Crystal & Symmetry & Case & Theory & Remark & Result & experiment \\
\hline
Sr2Y2AgAuSe6 & Amm2 & - & WC & doubtful: it includes the strain energy of another functional's geometry & formation enthalpy -1.5 eV per atom & - \\
delta-AuSn & - & - & HSE06 hybrid DFT & - & density of electronic states g(E) within roughly 0.2 eV on either side of the Fermi level 0.320 states/eV per atom; mean carrier speed at the Fermi energy 11.52 10⁵ m/s & - \\
AgAlTe2 & P-4m2 & - & MS2 & - & calculated energy band gap 1.0 eV & AgAlTe2 (chalcopyrite, I-42d): band gap = 2.27 eV (300 K) \\
hexagonal NSnTi2 & P63/mmc & - & HSE06 hybrid DFT & - & density of electronic states g(E) within roughly 0.2 eV on either side of the Fermi level 0.501 states/eV per atom & - \\
Rb2PdCdHgCl8 & Cm & - & DFT (PBEsol) & doubtful & hole effective mass (harmonic mean over directions) 2.978 m_e & - \\
rhombohedral ordered In0.75Ga0.25P & R-3m & - & DFT (PBEsol) & - & formation enthalpy 0.0 eV per atom & - \\
rhombohedral CoGeNiSi3 & R3m & +1.6% uniaxial strain along [0001] & SevenNet-l3i5 (machine-learned potential) & - & lowest zone-center optical phonon frequency (negative if imaginary) 88.74 cm-1 & - \\
tetragonal Al3Cu2Mo & P4/mmm & - & EAM (force field) & doubtful: it relaxed to a cell whose proportions differ from the given one's by over 8% & C44 48.03 GPa; Poisson's ratio (Voigt–Reuss–Hill average) 0.358; vL (polycrystal) 5.277 km s⁻¹; shear sound speed (polycrystalline) 2.480 km s⁻¹; elastic Debye temperature θD 332.9 K & - \\
trigonal AgIr2Ru & P3m1 & - & MACE-MPA-0 (machine-learned potential) & - & volume per atom 15 A^3/atom & - \\
orthorhombic BeHg3S2Se2 & Fmm2 & -2% biaxial strain in the (001) plane & HSE06 hybrid DFT & without LO-TO splitting & top zone-centre optical mode 519 cm-1 & - \\
orthorhombic CaO2 & Pna21 & -2% biaxial strain in the (001) plane & DFT (PBEsol) & - & static dielectric constant ε0 9 & - \\
cubic Al3BN4 & P-43m & -0.5% biaxial strain in the (110) plane & r2SCAN meta-GGA & - & static dielectric constant ε0 10 & - \\
rhombohedral InO6ScSnSr & R3 & - & SOGGA & - & ε∞ (isotropic average) 4.457; long-wavelength index of refraction (isotropic average) 2.111; birefringence (ne − no) -0.075 & - \\
tetragonal Ni2P2Zr & I4/mmm & +1% biaxial strain in the (100) plane & DFT-LDA & - & density of electronic states g(E) within roughly 0.2 eV on either side of the Fermi level 0.415 states/eV per atom & - \\
orthorhombic ordered Sc0.5In0.5N & Pmma & - & r2SCAN meta-GGA & doubtful: it includes the strain energy of another functional's geometry & formation enthalpy -1.0 eV per atom & - \\
SrZrO2S & P4mm & - & DFT (PBEsol) & - & hole effective mass (harmonic mean over directions) 1.001 m_e; G_VRH 40.25 GPa; modulus of elasticity (Hill average) 105.6 GPa; C11 197.1 GPa; C12 66.82 GPa & - \\
rhombohedral LaNSSr & R3m & - & WC & doubtful: it includes the strain energy of another functional's geometry & formation enthalpy -1.9 eV per atom & - \\
CsYSe2 & P-3m1 & - & WC & - & hole effective mass (harmonic mean over directions) 0.439 m_e & - \\
tetragonal Br5Fr2MoO & I4mm & - & HISS & - & magnetic moment per atom 0.1 μ_B/atom & - \\
monoclinic AgCu3Ir & Cm & - & DFT (PBEsol) & doubtful: it relaxed to a cell whose proportions differ from the given one's by over 8% & lowest zone-center optical phonon frequency (negative if imaginary) 51.37 cm-1 & - \\
beta-Sn & I41/amd & -3.6% uniaxial strain along [100] & GFN1-xTB (tight binding) & doubtful & volume per atom 23 A^3/atom & unstrained Sn (I41/amd): volume = 27.06 Å³/atom (298 K, diffraction) \\
tetragonal B3CFe8 & P422 & - & PBEsol+DMFT & - & largest long-lived d-shell local moment in the paramagnetic state 1.042 Bohr magnetons; maximum short-time (τ = 0) d-shell moment 2.020 Bohr magnetons; mass enhancement factor 2.358 & - \\
tetragonal Au3Ti & P4/mmm & - & EAM (force field) & without LO-TO splitting & top zone-centre optical mode 200 cm-1 & - \\
Be4Mg3Se2Te5 & R3m & - & r2SCAN meta-GGA & - & formation enthalpy -0.7 eV per atom & - \\
Si6Ge5C & P31m & - & r2SCAN meta-GGA & - & volume per atom 19 A^3/atom & - \\
orthorhombic ordered In0.25Al0.75P & Pmm2 & - & GFN1-xTB (tight binding) & without LO-TO splitting & top zone-centre optical mode 391 cm-1 & - \\
rhombohedral Cu3KP2Rb2 & R-3m & - & DFT (PBEsol) & - & C13 21.14 GPa; C33 53.08 GPa; C44 11.45 GPa; Poisson's ratio (Voigt–Reuss–Hill average) 0.347; vL (polycrystal) 3.160 km s⁻¹; shear sound speed (polycrystalline) 1.528 km s⁻¹ & - \\
orthorhombic SSeSi & I212121 & - & DFT-LDA & - & mixing energy relative to SiS2 and SiSe2 in the I-42d structure 5.785 meV/atom & - \\
tetragonal GaSbTi & P4/nmm & - & DFT-LDA & - & density of electronic states g(E) within roughly 0.4 eV on either side of the Fermi level 0.795 states/eV per atom & - \\
orthorhombic CoMnNiPt & Pmmm & - & DFT (PBEsol) & - & Poisson's ratio (Voigt–Reuss–Hill average) 0.270; vL (polycrystal) 5.539 km s⁻¹; shear sound speed (polycrystalline) 3.110 km s⁻¹; elastic Debye temperature θD 451.7 K & - \\
Be2Zn2STe3 & Pm & - & PET-OMat-S (machine-learned potential) & - & G_VRH 31.34 GPa; modulus of elasticity (Hill average) 78.66 GPa; Poisson's ratio (Voigt–Reuss–Hill average) 0.255; vL (polycrystal) 4.393 km s⁻¹; shear sound speed (polycrystalline) 2.520 km s⁻¹; elastic Debye temperature θD 290.1 K & - \\
Y3As2Bi & P-3m1 & -1.6% biaxial strain in the (0001) plane & r2SCAN meta-GGA & - & lowest zone-center optical phonon frequency (negative if imaginary) 83.67 cm-1 & - \\